TiNiSb (F-43m): calculated and measured properties

Volume
- expt.: 16.87 Å³/atom (diffraction)
- expt.: 16.92 Å³/atom (diffraction)
- calculated, DFT (PBE): 17.57 Å³/atom
- calculated, PBE+D3: 16.88 Å³/atom
- calculated, PW91: 17.69 Å³/atom
- calculated, MACE-MPA-0 (machine-learned potential): 17.25 Å³/atom
- calculated, revPBE: 17.88 Å³/atom
- calculated, PBE0: 17.42 Å³/atom
- calculated, DFT (r2SCAN): 17.26 Å³/atom
- calculated, MS2: 16.92 Å³/atom
- calculated, hybrid DFT (HSE06): 16.97 Å³/atom
- calculated, BEEF-vdW: 17.78 Å³/atom
- calculated, HSEsol: 16.78 Å³/atom
- calculated, optB86b-vdW: 17.21 Å³/atom
- calculated, DFT-LDA: 16.33 Å³/atom
- calculated, r²SCAN0: 17.39 Å³/atom

Lattice constant a
- expt.: 5.878 Å (diffraction)
- expt.: 5.872 Å (diffraction)
- calculated, DFT (PBEsol): 5.873 Å
- calculated, BLYP: 6.048 Å
- calculated, r²SCAN+rVV10: 5.892 Å
- calculated, DFT (PBE): 5.952 Å
- calculated, optB88-vdW: 5.946 Å
- calculated, hybrid DFT (HSE06): 5.93 Å
- calculated, vdW-DF3-opt2: 5.911 Å
- calculated, r²SCAN+D3: 5.876 Å
- calculated, BEEF-vdW: 5.975 Å
- calculated, DFT (r2SCAN): 5.911 Å
- calculated, B3LYP: 6.018 Å
- calculated, rVV10: 5.992 Å
- calculated, PBE0: 5.935 Å
- calculated, DFT-LDA: 5.816 Å